Simulation summary

With G0W0 with the Bethe-Salpeter equation (from r2SCAN), we obtain for pyrochlore praseodymium stannate (remark: 4f levels left out) a calculated optical gap by G0W0 and the Bethe-Salpeter equation of 4.67 eV, an energy of the lowest direct exciton by G0W0 and the Bethe-Salpeter equation of 4.67 eV and a calculated binding energy of the exciton that the optical gap counts of 0.25 eV.
With G0W0 with the Wannier-Mott model (from r2SCAN), we obtain for orthorhombic silver indium sulfide (space group #33) (remark: with the binding by the Wannier-Mott model) a calculated optical gap by G0W0 and the Bethe-Salpeter equation of 1.63 eV and an energy of the lowest direct exciton by G0W0 and the Bethe-Salpeter equation of 1.63 eV. Measurements on AgInS2 (Pna21) find a band gap of 1.94 eV (powder, diffuse reflectance).